At the DFT (r2SCAN) level, Al4 In2 P3 Sb3 (P3m1, trigonal) (-3% biaxial strain parallel to (0001)) shows a volume of 25.3 Å³/atom.
At the N12 level, Au5 Ru1 (C2/m, monoclinic) shows a volume of 16.7 Å³/atom.
At the r²SCAN+D3(BJ) level, bcc Ar (Im-3m, cubic) (remark: doubtful: two programs disagree under rVV10) shows a volume of 38.1 Å³/atom.
At the DFT (PBEsol) level, orthorhombic Mo2C (+1% biaxial strain parallel to (100)) shows a volume of 12.3 Å³/atom.
At the DFT (r2SCAN) level, C1 Hf1 Si1 V1 (R3m, rhombohedral) shows a volume of 13.6 Å³/atom.
According to SevenNet-0 (machine-learned potential), F6 Na1 Pd1 Tl2 (I4/mmm, tetragonal) has a volume of 16.4 Å³/atom.
At the DFT (r2SCAN) level, Ga5 S4 Se1 (Immm, orthorhombic) shows a volume of 18.3 Å³/atom.
At the PET-OMAD-S (machine-learned potential) level, Ga1 H5 Na2 (P4/mmm, tetragonal) shows a volume of 12.0 Å³/atom.
According to rVV10, Ge2 H4 O2 S1 Se1 (Pc, monoclinic) has a volume of 14.8 Å³/atom.
At the hybrid DFT (HSE06) level, Ag2 As1 Pd2 Sb1 (P4mm, tetragonal) shows a volume of 18.1 Å³/atom.
In the lab, Mo (Im-3m) shows a volume of 15.58 Å³/atom (diffraction). At the AM05 level, Mo shows a volume of 15.3 Å³/atom.
At the MACE-MPA-0 (machine-learned potential) level, Cr1 Mn6 Mo3 V2 (I4mm, tetragonal) shows a volume of 12.6 Å³/atom.
According to hybrid DFT (HSE06), In1 Ni4 (Imma, orthorhombic) (remark: doubtful) has a volume of 13.0 Å³/atom.
At the DFT (PBEsol) level, In4 Se8 Sn1 (R3m, rhombohedral) shows a volume of 26.9 Å³/atom.
Experiment gives Sb2SeTe2 (R-3m) a volume of 30.32 Å³/atom (302 K, diffraction). At the rev-vdW-DF2 level, tetradymite-type Sb2SeTe2 shows a volume of 30.8 Å³/atom.
At the SevenNet-l3i5 (machine-learned potential) level, Br1 H1 Mn1 O1 (Cmc21, orthorhombic) shows a volume of 16.2 Å³/atom.
At the MACE-MPA-0 (machine-learned potential) level, Cr1 Hf1 N4 Ti2 (R3m, rhombohedral) (at p = 4 GPa) shows a volume of 9.7 Å³/atom.
In experiments on SnSe (Fm-3m), the volume is 27.27 Å³/atom (diffraction). According to rev-vdW-DF2, α-SnSe (Pnma, orthorhombic) has a volume of 27.4 Å³/atom.
At the MACE-MPA-0 (machine-learned potential) level, Al3 Cu3 Mo1 Nb1 (Pmm2, orthorhombic) shows a volume of 14.7 Å³/atom.
At the PET-OMat-S+D3(BJ) (machine-learned potential) level, Mg2SiS4 (P-3m1) (-1% uniaxial strain along [11-20]) shows a volume of 19.3 Å³/atom.
According to DFT (r2SCAN), Ca2 O6 Ta1 Zr1 (R3, rhombohedral) has a volume of 12.9 Å³/atom.
According to hybrid DFT (HSE06), Mg1 Pb3 Se2 Te2 (R3m, rhombohedral) (-2% biaxial strain parallel to (10-10)) has a volume of 29.0 Å³/atom.
When HgTe (F-43m) is measured, the volume is 33.70 Å³/atom (diffraction). At the WC level, rocksalt HgTe shows a volume of 27.2 Å³/atom.
According to r²SCAN+rVV10, Br6 Ca1 Pb2 (R-3m, rhombohedral) has a volume of 34.1 Å³/atom.